PBEsol predicts that Cd3Be3S5Se [P3m1] has a directional harmonic mean hole mass ⟨1/mh*⟩⁻¹ of 0.554 m_e, a polycrystalline shear modulus in the Voigt-Reuss-Hill approximation of 27.25 GPa, a Young's modulus E in the Hill approximation of 72.28 GPa, an elastic stiffness coefficient c11 of 96.88 GPa and an elastic stiffness coefficient c12 of 46.64 GPa. r2SCAN gives cuprite (cuprous oxide) (remark: without LO-TO splitting) a highest-frequency Γ mode without LO–TO splitting of 646 cm-1. In experiments on Cu2O (Pn-3m), the highest zone-centre phonon is 605 cm⁻¹ (cuprite, single crystal, infrared reflectance with Kramers-Kronig transformation). PBEsol predicts that a nanosheet of FeSe₄Ta has a density of electronic states g(E) within roughly 0.2 eV on either side of the Fermi level of 0.292 states/eV per atom. PW91 gives zinc blende mercuric oxide a V/N of 18.6 Å^3/atom. As measured, HgO (Imm2) has a volume of 16.13 Å³/atom (diffraction). LDA predicts that WC-type tungsten mononitride (+2% equibiaxial strain in (0001), other strain components zero) (remark: without LO-TO splitting) has a highest-frequency Γ mode without LO–TO splitting of 460 cm-1. B3PW91 predicts that CsI₂Rb [No. 164] has a calculated band gap of 5.29 eV. rev-vdW-DF2 predicts that Mo₃Te₈W [No. 44] ((001) biaxial strain, ε = -2.4%) has a longest W bond length in the first coordination shell of 2.736 Å and a (001) out-of-plane strain of 0.867 %. PBEsol gives Fe₃Mn₃N₂Sn₂ [No. 115] ((100) biaxial strain, ε = +0.8%) a net spin moment of 1.15 μB per atom. PET-OMat-S (machine-learned potential) predicts that TiSiO₄ (titanium orthosilicate) [No. 82] ((110) biaxial strain, ε = +0.5%) has a strain energy Es of 0.281 meV per atom and an average in-plane stress (tensile positive) of 0.431 GPa. HSE06@PBE gives CdTeMoO6 [P-421m] (+2.4% biaxial strain in the (001) plane) a calculated minimum direct energy gap of 4.758 eV. Measurements on unstrained CdTeMoO6 (tetragonal, P-421m) find a band gap of 3.59 eV. PBE predicts that Ag2ZnSnS4 [Pmn21] has a directional harmonic mean hole mass ⟨1/mh*⟩⁻¹ of 0.290 m_e. HSE06 gives RbFeF4 [P4/mmm] a net spin moment of 0.00 μB per atom.